Within PET-OMat-S+D3(BJ) (machine-learned potential), AlB3N4 (No. 44) (2 GPa) is found to have a volume of 9.9 Å³/atom.

Within DFT-PBE, TiSiN2O (No. 8) is found to have a volume of 13.4 Å³/atom.

CaF2 (Pnma) was studied in DFT (r2SCAN) (remark: doubtful: it includes the strain energy of another functional's geometry), where its formation energy equals -4.21 eV/atom. Experimentally, CaF2 (Fm-3m) has a formation enthalpy of -1228 kJ/mol (298 K).

Within MACE-MPA-0 (machine-learned potential), wurtzite InN (No. 186) is found to have a volume of 16.2 Å³/atom. Experimentally, it has a volume of 15.39 Å³/atom (diffraction).

Within PBE+D3(BJ), β-quartz GeO2 (P6222) is found to have a formation energy of -1.42 eV/atom. Experiment gives GeO2 (hexagonal, P3121) a formation enthalpy of -557.82 kJ/mol (298 K).

Within PET-MAD-S 1.6+D3(BJ) (machine-learned potential), Bi5SbTe6 (No. 156) is found to have a lowest optical phonon at the zone centre (negative if imaginary) of 16.07 cm⁻¹.

Within PET-OMat-S (machine-learned potential), ordered Ta0.5Nb0.5N (No. 5) (under uniaxial strain of -2.4% in the [100] direction) is found to have a volume of 10.9 Å³/atom.

Ba3Ti2SnO9 (No. 38) (uniaxial ε_[001] = +2.4%, ε⊥ = 0) was studied in SevenNet-l3i5 (machine-learned potential), where its energy relative to the unstrained cell equals 4.672 meV/atom and its uniaxial stress, positive in tension equals 4.316 GPa.

MoO2Br2 (No. 9) (+3% [001]/[010] shear strain) was studied in rev-vdW-DF2, where its hole mass (harmonic mean over directions) equals 1.392 m_e, its energy relative to the unstrained cell equals 1.467 meV/atom and its shear stress equals 0.694 GPa.

Within DFT (r2SCAN), an ultrathin sheet of NiBr2 is found to have a mean in-plane Young's modulus of the sheet of 50.30 N/m and a largest spin moment on one atom of 1.542 μB.

ScInAlN3 (I4mm) (+1.5% biaxial strain in the (001) plane, other dimensions held) was studied in DFT-PBEsol, where its computed smallest direct gap equals 0.970 eV.

CaZnH4 (No. 65) was studied in SevenNet-l3i5 (machine-learned potential) (remark: doubtful: it relaxed to a cell whose proportions differ from the given one's by over 8%), where its formation energy equals -0.08 eV/atom.

rock-salt AgCl (Fm-3m) (+0.5% biaxial strain in the (001) plane) was studied in PET-MAD-S 1.6 (machine-learned potential), where its energy relative to the unstrained cell equals 0.208 meV/atom and its mean in-plane stress, positive in tension equals 0.301 GPa.

ordered In0.5Al0.5P0.5As0.5 (No. 25) was studied in hybrid DFT (HSE06), where its computed band gap equals 1.81 eV.

Within DFT-PBEsol, PbGe7 (No. 156) is found to have a volume of 24.9 Å³/atom.

Within DFT-PBEsol, an ultrathin sheet of WSSe (remark: doubtful) is found to have an ionization energy of 5.10 eV.